Within PBEsol, neutral H at an interstitial site in Co7Pd in P-6m2, #187 (24-atom host supercell) is found to have a DOS within ~0.4 eV of EF of 0.868 states/eV per atom, a spin polarization around the Fermi energy of -52.50 %, a net spin magnetisation per cell of 34.94 μB and a largest single-site spin moment (m_max) of 1.725 μB.

Within HSE06, BaCaAg2TeSF2 in Imm2, #44 is found to have an average distance d_avg from S to the 4 nearest atoms of 2.730 Å.

SrSnTeO6(11-20) surface in P312, #149 (8.0 Å thin film) was studied in rVV10 (remark: doubtful: it includes the strain energy of another functional's geometry), where its surface energy σ equals 1.4 J m-2.

Sr2In2O5 in C2/m, #12 was studied in r2SCAN, where its mean atomic volume equals 15 Å³ per atom. As measured, Sr2In2O5 (Ima2) has a volume of 15.46 Å³/atom (diffraction).

Within r2SCAN+D3(BJ), Hg2SrZnO4 in P2/m, #10 (remark: doubtful) is found to have a directional harmonic mean hole mass ⟨1/mh*⟩⁻¹ of 1.197 m₀.

Cs2OsCl5Br in I4mm was studied in r2SCAN, where its magnetization M equals 0.2 μB per atom.

Within PBEsol, the (001) surface of Ti2AlO5 in Cmcm (4.8 Å film) is found to have a calculated VBM–CBM gap of 0.0 eV.

Pd6NiAg in P4/mmm was studied in r2SCAN, where its DOS within ~0.4 eV of EF equals 1.045 states/eV per atom, its spin polarization around the Fermi energy equals -40.61 % and its largest single-site spin moment (m_max) equals 1.056 μB.

Within PBEsol, BaSr2TaN3 in Amm2, #38 is found to have a mean atomic volume of 21 Å³ per atom.

Within PBEsol+D4, a (110)-oriented surface of americium phosphide (AmP) in Fm-3m, #225 (8.0 Å thin film) is found to have a magnetization M of 3.0 μB per atom.

Nb2Rh2InSb(110) surface in I-42d, #122 (8.7 Å thin film) was studied in r2SCAN, where its work function Φ equals 4.2 eV.

Within r2SCAN, Nb7Ru(100) surface in I4/mmm, #139 (4.6 Å thin film) is found to have a mean NN distance of 2.646 Å, a height difference between the highest and lowest nuclei in the film of 2.582 Å and a minimum nearest-neighbour distance of 2.534 Å.

Ir replacing Pt in CaF2-type platinum dialuminide (1 out of 8) was studied in LDA (remark: doubtful: it includes the strain energy of another functional's geometry), where its energy of substitution equals 0.6 eV.

Within PBEsol, Ga5PAs4 in I-4m2, #119 is found to have a lowest q = 0 optical phonon frequency ν_opt (minus sign if imaginary) of 60.49 1/cm.

Mn4SiGe3 in R3, #146 was studied in PBEsol+DMFT, where its calculated VBM–CBM gap equals 0.0 eV.

Y2Pd5Si2 in P4/mmm was studied in r2SCAN+SOC, where its DOS within ~0.4 eV of EF equals 0.325 states/eV per atom.